First-principles data

Rh3Co7 in Amm2, (110) surface, 7.8 Å film by LDA => magnetic moment 1.4 Bohr magnetons per atom
zirconium titanate(110) surface in I4_1md, #109, 9.4 Å slab by HSE06 => calculated min. direct gap 4.703 eV [measured: bulk ZrTiO4 (alloy, Pbcn): band gap 3.65 eV (diffuse reflectance at room temperature)]
Mg5VO6(010) surface in C2/m, #12, 4.5 Å slab by LDA+U => maximum site-projected spin moment 1.843 μB
La2TiZnBi2O2 in P-4m2, #115 by HSE06 => D(E) averaged from about 0.4 eV below to about 0.4 eV above EF 0.446 states/eV per atom
CaSeO4 in I41/a, neutral Ca vacancy, 24-atom cell, from the pure elements by MS2 (remark: doubtful: it includes the strain energy of another functional's geometry) => formation energy 11.5 eV
cadmium iodide, neutral cadmium vacancy defect (VCd) in a sheet, 36-site supercell by HSE12 (remark: doubtful: the run may have ended in a false, metastable or unconverged electronic or spin state) => ionisation energy 7.3 eV
Ga2TeS in P6_3mc, #186, atomically thin sheet, 1 monolayer by LDA => cleavage energy Ecl 0.2 J/m^2
FePt4Pd4 in I4/mmm, #139 by MS1 => magnetic moment 0.7 Bohr magnetons per atom
Cs2NaTiCl6 in Fm-3m, (110) surface, 7.3 Å film by HSE06 => calculated energy gap 2.8 eV
RbNaSe(100) surface in P4/nmm, #129, 7.2 Å slab by r2SCAN => EA 1.9 eV
FePt6Cu in P4/mmm, Ga substituting for Cu, 1 in 4 by r2SCAN (remark: doubtful: it includes the strain energy of another functional's geometry) => substitution energy -1.2 eV
Ta3Mo2Fe(110) surface in P4/mmm, #123, 6.7 Å slab by HSE06 (remark: doubtful) => electron work function 4.8 eV